First-principles data

| Formula | Symmetry | Case | observed | Theory | Remark | Ionization energy [eV] |
|---|---|---|---|---|---|---|
| Al6Te3Se2S | - | sheet | - | PBEsol | doubtful | 5.1 |
| rhombohedral WS2 | - | two-dimensional structure, 4-layer | WS2 (R3m): ionisation energy 5.74 eV (film, 1 layer) | vdW-DF | doubtful | 5.3 |
| NbVO5 | Cm | (010) surface, 3.7 Å film | - | HSE06 | - | 7.9 |
| beta-Ga2Se3 | Cc | (010) surface, 12.0 Å film | - | LDA | - | 5.6 |
| monoclinic ordered Mo0.5W0.5Se2 | C2/m | two-dimensional structure, layer count 1 | - | PBE | - | 5.2 |
| rhombohedral ZnCl2 | R-3m | two-dimensional structure, 3-layer | - | rev-vdW-DF2 | - | 7.9 |
| Pb2SSe | P4/mmm | (110) surface, 6.0 Å film | - | WC | - | 4.4 |
| rhombohedral ordered Ba0.5Ca0.5F2(11-20) surface | R-3m | 8.3-Å-thick slab | - | PBE0@PBE | - | 8.7 |
| Cd3SSeTe | Imm2 | (100) surface, 8.9 Å film | - | PBEsol | - | 5.5 |
| trigonal ordered Sc0.5In0.5N(11-20) surface | P3m1 | 7.1-Å-thick slab | - | HSE06 | - | 5.2 |
| trigonal MgGeN2(11-20) surface | P3m1 | 16.0-Å-thick slab | - | r²SCAN | - | 4.8 |
| GeBi2Te4 | - | sulfur incorporated on the tellurium sublattice (next to 3 Bi) in a sheet, substitution level 1/16 | - | PBE | doubtful | 4.7 |